At the v2-sregTM level, a (110) thin film of BeSb2Sn (~11 Å thick, indexed on the ordered crystal's axes, outermost Sb replaced by P) (remark: doubtful: the gap is so narrow that the bands may be crossed or inverted) shows a calculated energy gap of 0.12 eV.
At the HSE06 level, the Co_Ir defect in CrFe4Ir [F-43m] (substitution level 1/4) shows a substitution energy of 1.15 eV.
According to LDA, the neutral Rh_Hf defect in Hf2RhV3 [R-3m] (pure-element reservoirs, 24-atom supercell) (remark: doubtful: it includes the strain energy of another functional's geometry) has an E_form of 1.19 eV.
At the HISS level, the (110) surface of Br6Cs2Mn [Fm-3m] (thickness t = 11.2 Å) shows a calculated energy gap of 1.43 eV.
According to HSE06, a nanosheet of HfSe3Tl2 [P21/m] (N = 2 layers) has a calculated minimum direct band gap of 1.240 eV and a reciprocal of the direction-averaged inverse hole effective mass of 0.400 m₀.
According to PBEsol, Ti3NbMn4 [Pmmm] has a formation energy from the elements of -0.27 eV per atom.
According to HSE06, a neutral Hf vacancy (site 1 of 3) in Hf3TaAl2C2 [P3m1] (32-atom cell, from the pure elements) (remark: doubtful: it includes the strain energy of another functional's geometry) has an E_form of 4.89 eV.
At the r²SCAN+SOC level, the (110) surface of La3NPSb [P21/m] (11.5 Å film) (remark: doubtful: it includes the strain energy of another functional's geometry) shows a surface energy of 0.79 J m⁻².
At the HISS+SOC level, the (001) surface of AgPt2 [P21/m] (thickness t = 8.3 Å) shows a work function φ of 4.53 eV.
According to PBEsol, Ba3In2O5Se [P4/mmm] has a calculated widest band gap in the vicinity of the Fermi level of 0.389 eV and a calculated energy of the lowest unoccupied state relative to the highest occupied state of 0.389 eV.
At the PBEsol level, C2InSnTi4 [P-6m2] shows a formation energy from the elements of -0.80 eV per atom.
According to OFR2, Si substituting for Ge (9-fold site) in Sc3Ni4Ge4 [Immm] (1 in 12) has an electronic DOS in a window of about ±0.4 eV centered on the Fermi energy of 0.545 states/eV per atom.
According to BEEF-vdW, the Sb_S defect (site 1 of 2) in a sheet of Br2S2Zr (8.33% Sb-doped) (remark: doubtful) has an ionisation energy of 5.76 eV.
According to SevenNet-0 (machine-learned potential), Ag2CdSe2SiTe2 [Fmm2] (remark: without LO-TO splitting) has a highest optical phonon frequency at Γ of 361 cm⁻¹.
According to HISS, the (101) surface of B2Mn3 [P4/mbm] (thickness t = 3.8 Å) has a net spin moment of 1.93 μB/atom.
According to PET-OMAD-S (machine-learned potential), Ga2AlB2As5 [R3m] has a C44 of 41.61 GPa, a Poisson's ratio (Voigt–Reuss–Hill average) of 0.259, an empirical-model Hv of 7.229 GPa, a longitudinal sound speed in the polycrystalline material of 5.464 km/s, a vt (polycrystal) of 3.114 km/s and a ΘD (elastic) of 386.7 K.
At the HSE06 level, ordered Ge0.7Si0.3 [I-4m2] shows a calculated widest band gap in the vicinity of the Fermi level of 0.924 eV and a calculated energy of the lowest unoccupied state relative to the highest occupied state of 0.924 eV.
According to r2SCAN, the (100) surface of Y5SnSe4 [I4/m] (13.7 Å film) has a surface energy of 0.81 J m⁻².
At the r2SCAN level, the Bi_Pb defect in Br3CsPb [R-3c] (substitution level 1/6) shows a substitution energy of 2.23 eV.
According to PBEsol, CaPd2GeSi [P4/nmm] has an electronic DOS in a window of about ±0.4 eV centered on the Fermi energy of 0.476 states/eV per atom.
According to SCAN+rVV10, the neutral V_Ti defect (site 2 of 6) in NiPtSi8Ti6 [Pm] (pure-element reservoirs, 32-atom supercell) (remark: doubtful: it includes the strain energy of another functional's geometry) has an E_form of 2.93 eV.
At the PBEsol level, the (10-10) surface of Pb3S4Sn [R-3m] (thickness t = 6.0 Å) shows an electron affinity (EA) of 4.23 eV.
At the HISS level, ordered CsFe2Sb1.5P0.5 [Amm2] shows a net spin moment of 1.23 μB/atom.
In the lab, Fe3Ga (Fm-3m) shows an ordered moment of 1.7 μB (for Fe). According to rMS-RPBEl, D03 Fe3Ga [Fm-3m] has an electronic DOS in a window of about ±0.4 eV centered on the Fermi energy of 0.868 states/eV per atom, a near-EF spin polarization of -51.96 % and a maximum local spin moment of 2.448 Bohr magnetons.
At the HSE06 level, the (110) surface of TiRu3P2 [Pmc21] (9.8 Å film) (remark: doubtful: it includes the strain energy of another functional's geometry) shows a surface energy of 2.47 J m⁻².
At the rMS-RPBEl level, Al4IIn4S7 [P1] (short dopant–dopant distance) (remark: doubtful: it includes the strain energy of another functional's geometry) shows an energy of the pair relative to the two isolated defects of 0.495 eV.
According to r2SCAN, Zr substituting for Co in CoSn2 [I4/mcm] (1 in 8) has an electronic DOS in a window of about ±0.4 eV centered on the Fermi energy of 0.561 states/eV per atom.
At the r2SCAN level, ordered MgHf0.5Ti1.5O5 [Cm] (remark: doubtful) shows an average electron effective mass of 2.86 m₀.
According to r2SCAN, the (11-20) surface of CoPd [P-6m2] (thickness t = 5.3 Å) has a mean NN distance of 2.432 Å, a film thickness (nucleus to nucleus) of 4.172 Å and a minimum distance between any two atoms of 2.333 Å.
According to SCAN+rVV10, the (11-20) surface of In3Pd2 [P-3m1] (thickness t = 4.5 Å) (remark: doubtful: it includes the strain energy of another functional's geometry) has a surface energy of 1.05 J m⁻².
According to PBEsol, Cs2U2O6BrCl [Pm] has a volume per atom of 23.0 Å^3/atom.
According to v2-sregTM, the (11-20) surface of YFeGe2 [R-3m] (8.0 Å film) (remark: not the ground state) has an electronic DOS in a window of about ±0.2 eV centered on the Fermi energy of 0.683 states/eV per atom, a near-EF spin polarization of -35.02 % and a maximum local spin moment of 2.265 Bohr magnetons.